{"formula": "tetragonal Ca-Cu-Ga-Al compound Ca₂CuGa₃Al₄", "sg": "P-4m2", "xc": "DFT-HSE06", "mean atomic volume [Å³/atom]": 19.5}
{"formula": "BaRa2Ga3Si3H3", "sg": "R3", "xc": "DFT-PBEsol", "mean atomic volume [Å³/atom]": 20.8}
{"formula": "tetragonal Ca-Y-Pt compound CaY₂Pt₃", "sg": "P4/mmm", "xc": "DFT-PBEsol", "mean atomic volume [Å³/atom]": 20.6}
{"formula": "monoclinic PtSe₃TaTe", "sg": "Cm", "case": "under biaxial strain of +2% in the (100) plane", "xc": "rev-vdW-DF2", "mean atomic volume [Å³/atom]": 23.8}
{"formula": "rhombohedral Ag-Cu-Bi compound AgCu₂Bi₄", "sg": "R-3m", "case": "P = 6 GPa", "xc": "DFT-PBEsol", "mean atomic volume [Å³/atom]": 22.3}
{"formula": "monoclinic thallium rubidium potassium chloride (TlRbK₂Cl₄)", "sg": "P2/m", "xc": "DFT-HSE06", "mean atomic volume [Å³/atom]": 33.8}
{"formula": "monoclinic C₂Lu₂N₄O", "sg": "C2/c", "case": "under biaxial strain of -0.5% in the (001) plane", "xc": "DFT-PBEsol", "mean atomic volume [Å³/atom]": 10.9}
{"formula": "tetragonal scandium silicide (ScSi₂)", "sg": "I4/mmm", "xc": "r2SCAN-L", "mean atomic volume [Å³/atom]": 16.7, "observed": "ScSi2 (P6/mmm): volume = 15.02 Å³/atom (diffraction)"}
{"formula": "hexagonal manganese silicide (Mn₃Si)", "sg": "P6₃/mmc", "case": "120° magnetically ordered state", "xc": "DFT-r2SCAN", "remark": "doubtful", "mean atomic volume [Å³/atom]": 12.8, "observed": "Mn3Si (Fm-3m): volume = 11.67 Å³/atom (diffraction)"}
{"formula": "scheelite-type LuVO4", "sg": "I41/a", "xc": "DFT-r2SCAN", "mean atomic volume [Å³/atom]": 11.4, "observed": "LuVO4 (I41/amd): volume = 12.80 Å³/atom (298 K, diffraction)"}
{"formula": "orthorhombic magnesium tin sulfide (MgSnS₂)", "sg": "Pmm2", "xc": "DFT-PBEsol", "mean atomic volume [Å³/atom]": 20.9}
{"formula": "CoCu6Al7", "sg": "P2/m", "case": "+1.5% biaxial strain in the (001) plane", "xc": "DFT-HSE06", "mean atomic volume [Å³/atom]": 13.0}
{"formula": "rhombohedral Ti-Co-Ag compound Ti₃Co₄Ag", "sg": "R-3m", "xc": "PET-OMat-S (machine-learned potential)", "mean atomic volume [Å³/atom]": 13.2}
{"formula": "UFe4Si4", "sg": "I4/m", "xc": "DFT-r2SCAN", "remark": "not the ground state; doubtful", "mean atomic volume [Å³/atom]": 14.4}
{"formula": "orthorhombic lanthanum cobalt phosphide (LaCo₂P)", "sg": "Cmmm", "case": "antiferromagnetic order between adjacent (100) planes", "xc": "DFT-PBEsol", "mean atomic volume [Å³/atom]": 15.5}
{"formula": "monoclinic ordered In₀.₇₅Al₀.₂₅As", "sg": "Cm", "case": "P1 site ordering, fraction of unlike pairs = 46%", "xc": "DFT (LDA)", "mean atomic volume [Å³/atom]": 26.4}
{"formula": "ZnAuSb", "sg": "P63mc", "case": "-3% biaxial strain in the (0001) plane", "xc": "DFT-PBEsol", "mean atomic volume [Å³/atom]": 20.8}
{"formula": "tetragonal Ag-Al-Sn compound AgAl₆Sn", "sg": "P4/mmm", "xc": "DFT-r2SCAN", "mean atomic volume [Å³/atom]": 17.5}
{"formula": "cubic F₄Si", "sg": "I-43m", "xc": "HSE06+D3", "remark": "doubtful: two programs disagree under rVV10", "mean atomic volume [Å³/atom]": 16.0, "observed": "volume = 15.83 Å³/atom (diffraction)"}
{"formula": "CO2", "sg": "Pbcn", "case": "at 1.5 GPa", "xc": "HSE06+D3", "mean atomic volume [Å³/atom]": 13.5, "observed": "CO2 (Pa-3) at ambient pressure: volume = 14.82 Å³/atom (150 K, diffraction)"}
{"formula": "orthorhombic GeNi₃Si₂Ti₃", "sg": "Imm2", "xc": "SevenNet-0 (machine-learned potential)", "mean atomic volume [Å³/atom]": 14.7}
{"formula": "trigonal Cu₂GeO₄Sr", "sg": "P3₂21", "xc": "MACE-MPA-0+D3(BJ) (machine-learned potential)", "mean atomic volume [Å³/atom]": 12.8}
{"formula": "rhombohedral MgS₃Se₂Zn₄", "sg": "R3m", "xc": "DFT-PBEsol", "mean atomic volume [Å³/atom]": 21.1}
{"formula": "trigonal Ga₃P₄Sb", "sg": "P3m1", "xc": "DFT-r2SCAN", "mean atomic volume [Å³/atom]": 22.7}